Computed values

According to MACE-MPA-0+D3(BJ) (machine-learned potential), the (10-10) facet of zincite (ZnO) (14.2 Å film) has a surface energy of 1.2 J/m^2.

At the PBE level, a thin film exposing the (10-10) face of Ru (about 7 Å thick) shows an electron work function of 4.8 eV.

At the MACE-MPA-0 (machine-learned potential) level, NiCu<sub>4</sub> (space group C2/m) shows an average volume per atom of 12 Å³/atom.

According to r²SCAN, a nitrogen atom occupying an oxygen lattice site (N<sub>O</sub>) (site 2 of 2) in Sc<sub>2</sub>ZnSnO<sub>6</sub> (space group R3) (16.7% N) has a total spin moment per cell of 1 μB and a max. atomic spin moment m<sub>s</sub> of 0.557 μB.

According to PBE, a neutral selenium monovacancy (V<sub>Se</sub>) in Li<sub>2</sub>Se (space group Immm) (under +0.5% of biaxial strain in the (110) plane, 24-atom cell) has a mean outward relaxation of the nearest neighbours around the defect of -0.010 Å and a largest host-atom relaxation distance of 0.016 Å.

According to PBE, a thin film exposing the (010) face of TaW (about 9 Å thick ({110} on the underlying cubic axes), with Ti for the outermost Ta) has an average DOS within approximately ±0.2 eV of the Fermi level of 1.280 states/eV per atom.

At the rSCAN level, BaIr<sub>2</sub>P<sub>2</sub> (space group I4/mmm) shows an average DOS within approximately ±0.2 eV of the Fermi level of 0.478 states/eV per atom.

At the r²SCAN level, a cubic PbF<sub>2</sub>(111) slab (10.2 Å film) shows an ionization energy of 6.8 eV.

At the PBEsol+D3 level, a free-standing 2D crystal of LiO<sub>4</sub>I (space group I4<sub>1</sub>/a) (1 layer) shows an electron affinity (EA) of 6.3 eV.

At the PBEsol level, ZrHfO4 (space group I-4m2) (remark: doubtful: it includes the strain energy of another functional's geometry) shows a formation energy per atom of -3.6 eV per atom.

At the PBE level, a (11-20) film of HfAl (about 8 Å thick, with Mn for the outermost Al) shows a spin polarization ratio near the Fermi energy of -17.84 % and a max. atomic spin moment m<sub>s</sub> of 2.848 μB.

At the PBE level, Ga<sub>4</sub>C (space group R-3m) shows an average DOS within approximately ±0.4 eV of the Fermi level of 0.288 states/eV per atom.

At the PBE0@PBE level, an InAl<sub>2</sub>P<sub>2</sub>As(100) slab (space group Imm2) (6.0 Å film) shows a calculated E<sub>g</sub> of 1.8 eV.

According to r²SCAN, a C40 TaGe<sub>2</sub>(0001) slab (11.3 Å film) (remark: doubtful: it includes the strain energy of another functional's geometry) has a surface energy of 1.9 J/m^2.

According to PBEsol+D3(BJ), a free-standing 2D crystal of BiInSe<sub>3</sub> (space group R3m) (2 layers) (remark: doubtful) has an electron affinity (EA) of 5.2 eV.

According to PBE, Au substituting for Pb in galena (PbS) (space group Fm-3m) (12.5% Au) has a unit-cell edge length a of 6.008 Å, a ⟨d⟩ from the doped site to its 6 NNs of 2.950 Å and a per-atom volume change ΔV/V<sub>0</sub> of -0.016 %.

At the r²SCAN level, P substituting for As in Ni2Zn2SbAs (space group P4mm) (1 in 4) shows an average DOS within approximately ±0.4 eV of the Fermi level of 0.374 states/eV per atom.

At the r²SCAN level, neutral indium on the silver site (In<sub>Ag</sub>) in Li<sub>2</sub>AgIn (space group F-43m) (32-atom cell, from the pure elements) shows a defect formation enthalpy ΔH<sub>f</sub> of -0.2 eV.

Measurements on ScAlO3 (Pnma) find a = 5.232, b = 7.205, c = 4.937 Å (283 K, diffraction, on the paper's own axes). At the PBEsol level, ScAlO<sub>3</sub> perovskite (space group Pnma) shows a unit-cell edge length a of 5.226 Å, a b lattice parameter of 7.209 Å and a unit-cell edge length c of 4.925 Å.

As measured, TaS2 (P63/mmc) has a work function of 5.6 eV. At the optB88-vdW level, a free-standing 2D crystal of 3R-TaS<sub>2</sub> (1 layer) shows an electron work function of 6.2 eV.

Measurements on CdS (phase not stated) find an ionisation energy of 6.7 eV (single crystal, (110) face, 1x1 surface). According to PBEsol, the (110) surface of zinc-blende CdS (space group F-43m) (10.5 Å film) has an ionization energy of 6.0 eV.

At the r²SCAN level, a neutral nitrogen monovacancy (V<sub>N</sub>) (site 2 of 2) in Hf<sub>4</sub>CN<sub>2</sub> (space group Cmme) (28-atom cell) shows an average DOS within approximately ±0.4 eV of the Fermi level of 0.446 states/eV per atom.

At the PW91 level, Al<sub>5</sub>Sb<sub>2</sub>As<sub>3</sub> (space group Cm) (remark: doubtful: it includes the strain energy of another functional's geometry) shows a formation energy per atom of -0.4 eV per atom.

According to r2SCAN+rVV10, neutral niobium on the tin site (Nb<sub>Sn</sub>) in Nb<sub>2</sub>CSn MAX phase (32-atom cell) has an average DOS within approximately ±0.4 eV of the Fermi level of 0.468 states/eV per atom.